{"formula": "trigonal WSSe", "sg": "P-3m1, No. 164", "case": "atomically thin sheet, 1 layer", "xc": "HSE06", "remark": "doubtful", "ionization potential (IP) [eV]": 5.48}
{"formula": "monoclinic GaAlO3", "sg": "C2/m", "case": "(100) surface, 11.8 Å film", "xc": "rSCAN", "ionization potential (IP) [eV]": 7.56}
{"formula": "tetragonal scandium tantalate", "sg": "I-4m2, No. 119", "case": "(100) surface plane, 5.9 Å film", "xc": "r2SCAN", "ionization potential (IP) [eV]": 6.52}
{"formula": "tetragonal ordered Zn0.25Cd0.75Se", "sg": "I-42m, No. 121", "case": "atomically thin sheet, 1 layer", "xc": "rVV10", "ionization potential (IP) [eV]": 6.14}
{"formula": "Sb2Te2S", "case": "atomically thin sheet", "xc": "r2SCAN", "ionization potential (IP) [eV]": 4.90}
{"formula": "AlTaO4", "sg": "P2/c", "case": "(001) surface, 7.3 Å film", "xc": "HSE06@PBE", "ionization potential (IP) [eV]": 7.87}
{"formula": "rhombohedral ordered CdS0.5Se0.5", "sg": "R3m, No. 160", "case": "(11-20) surface plane, 6.4 Å film", "xc": "PBEsol", "ionization potential (IP) [eV]": 5.73}
{"formula": "zinc-blende cadmium telluride", "sg": "F-43m, No. 216", "case": "(110) surface plane, 9.2 Å film", "xc": "PBEsol+D3", "ionization potential (IP) [eV]": 5.34, "expt.": "ionisation energy = 5.78 eV ((110) face, photothreshold)"}
{"formula": "beta-lead(II) oxide", "sg": "Pbcm, No. 57", "case": "atomically thin sheet, 1 layer", "xc": "revPBE+D3(BJ)", "ionization potential (IP) [eV]": 4.57}
{"formula": "CdHgS2", "sg": "P3m1", "case": "(11-20) surface, 6.3 Å film", "xc": "RPBE", "ionization potential (IP) [eV]": 5.87}
{"formula": "cubic rubidium sulfide", "case": "(111) surface plane, 4.5 Å film", "xc": "r2SCAN", "ionization potential (IP) [eV]": 2.96}
{"formula": "trigonal gallium aluminum phosphide (Ga2AlP3)", "sg": "P3m1, No. 156", "case": "(11-20) surface plane, 7.8 Å film", "xc": "HSE06@PBE", "ionization potential (IP) [eV]": 5.98}
{"formula": "orthorhombic ordered Zr0.5Ti0.5O2", "sg": "Pmma, No. 51", "case": "(100) surface plane, 7.8 Å film", "xc": "r2SCAN", "ionization potential (IP) [eV]": 6.95}
{"formula": "orthorhombic ordered GeS0.5Se0.5", "sg": "Pmc21, No. 26", "case": "atomically thin sheet, 3 layers", "xc": "optB86b-vdW", "remark": "doubtful", "ionization potential (IP) [eV]": 4.71, "expt.": "GeS0.5Se0.5 (alloy, Pnma): ionisation energy = 5.6 eV (XPS)"}
{"formula": "W2Mo2Se6TeS", "case": "atomically thin sheet", "xc": "r2SCAN", "remark": "doubtful", "ionization potential (IP) [eV]": 5.43}
{"formula": "t-hafnium oxide", "case": "(100) surface plane, 7.2 Å film", "xc": "r2SCAN", "ionization potential (IP) [eV]": 6.13}
{"formula": "PdSe2", "sg": "Pa-3", "case": "(110) surface, 4.5 Å film", "xc": "r2SCAN", "ionization potential (IP) [eV]": 5.26}
{"formula": "rhombohedral ordered Mg0.5Hg0.5S", "sg": "R3m, No. 160", "case": "(11-20) surface plane, 8.3 Å film", "xc": "PW91", "ionization potential (IP) [eV]": 6.18}
{"formula": "MgZnSSe", "sg": "P3m1", "case": "(11-20) surface, 10.1 Å film", "xc": "PBE", "ionization potential (IP) [eV]": 6.00}
{"formula": "trigonal ordered Sn0.75Ge0.25Se2", "sg": "P-3m1, No. 164", "case": "atomically thin sheet, 1 layer", "xc": "LDA", "ionization potential (IP) [eV]": 5.99}
{"formula": "rhombohedral BiSbTe3", "sg": "R3m, No. 160", "case": "atomically thin sheet, 3 layers", "xc": "PBE+D3(BJ)", "remark": "doubtful", "ionization potential (IP) [eV]": 4.68}
{"formula": "rhombohedral magnesium cadmium zinc oxide (Mg2CdZnO4)", "sg": "R-3m, No. 166", "case": "(11-20) surface plane, 6.1 Å film", "xc": "PBE+D3(BJ)", "ionization potential (IP) [eV]": 4.85}
{"formula": "In2GaAlP4", "sg": "P3m1", "case": "(11-20) surface, 6.1 Å film", "xc": "PBE", "ionization potential (IP) [eV]": 5.58}
{"formula": "orthorhombic ordered PbS0.5Se0.5", "sg": "Pmn21, No. 31", "case": "(100) surface plane, 4.3 Å film", "xc": "PBEsol", "ionization potential (IP) [eV]": 4.84}